First-principles data

Compound & Symmetry & Case & observed & Functional & Remark & Calculated smallest direct gap [eV] \\
\hline
CaI$_2$ (calcium iodide) & P$\bar{3}$m1 & geometry optimized at the r²SCAN+rVV10 level & - & r2SCANh & - & 5.39 \\
Ba5Ta4O15 & P-3m1 & - & - & HSE06 & - & 4.66 \\
NiO & Fm-3m & - & NiO (R-3m): band gap 4.0 eV (powder, O K-edge x-ray emission and absorption) & PBE+U & - & 3.48 \\
rock-salt SrTe & Fm-3m & - & smallest direct gap 3.6 eV (optical spectroscopy) & rVV10 & - & 2.41 \\
defect chalcopyrite zinc indium telluride & - & geometry optimized at the r²SCAN+rVV10 level & smallest direct gap 1.87 eV (reflectivity) & LC-ωPBE & - & 5.98 \\
LaSbS$_2$Br$_2$ & P2$_1$/c & geometry optimized at the r²SCAN+rVV10 level & - & DD-RSH-CAM with spin-orbit coupling & - & 3.49 \\
NaAsS$_2$ & P2$_1$/c & - & band gap 2.23 eV & HSE06 & - & 2.02 \\
ilmenite NiTiO3 & R-3 & on the r2SCAN+U structure & - & HISS & - & 5.14 \\
chalcopyrite cadmium silicon arsenide & - & with r2SCAN cell and atomic positions & band gap 1.55 eV (chalcopyrite, 298 K, direct) & PBE0 & - & 2.02 \\
antifluorite beryllium carbide & - & - & - & vdW-DF3-opt2 & - & 4.15 \\
layered lithium cobalt oxide & R$\bar{3}$m & - & - & HSE06+D3 & - & 4.40 \\
CaC$_2$ (calcium carbide) & I4/mmm & - & - & optB86b-vdW & - & 2.31 \\
In$_6$S$_7$ (hexaindium heptasulfide) & P2$_1$/m & with r2SCAN cell and atomic positions & band gap 0.93 eV (optical band-edge spectroscopy) & G0W0 from r2SCAN, plus r2SCAN's shift by spin-orbit coupling & - & 1.07 \\
TlAsS2 & P21/c & on the r2SCAN+rVV10 structure & band gap 1.8 eV (lorandite) & G0W0 from r2SCAN & - & 2.69 \\
ZnTe (zinc telluride) & F$\bar{4}$3m & - & band gap 2.28 eV (298 K) & r2SCANh & - & 2.34 \\
TiOBr (titanium oxybromide) & Pmmn & structure optimized with r2SCAN+rVV10+U & band gap 2.0 eV (single crystal, transmittance edge) & LAK & - & 0.57 \\
monazite-type strontium selenate & - & with r2SCAN cell and atomic positions & - & LC-ωPBE & - & 11.72 \\
BaLa2In2Se7 & Pbam & - & - & r2SCAN+D4 & - & 1.21 \\
Os$_2$Si$_3$ (osmium sesquisilicide) & Pbcn & - & band gap 2.3 eV (direct, approximate) & HSE06 & - & 1.51 \\
Ba$_2$B$_{10}$O$_{17}$ & P$\bar{1}$ & with r2SCAN cell and atomic positions & - & B3LYP & it relaxed far from the starting structure & 8.04 \\
Ca$_2$Ge (dicalcium germanide) & Pnma & with r2SCAN cell and atomic positions & - & DD-r2SCANH with spin-orbit coupling & - & 0.87 \\
NbF$_5$ (niobium pentafluoride) & C2/m & - & - & r2SCANh & - & 6.68 \\
ferruccite (NaBF4) & Cmcm & - & - & revPBE & - & 7.85 \\
Pb$_4$(BO$_3$)$_2$(SO$_4$) & P2$_1$/c & - & band gap 4.03 eV (monoclinic) & PBE & - & 3.06 \\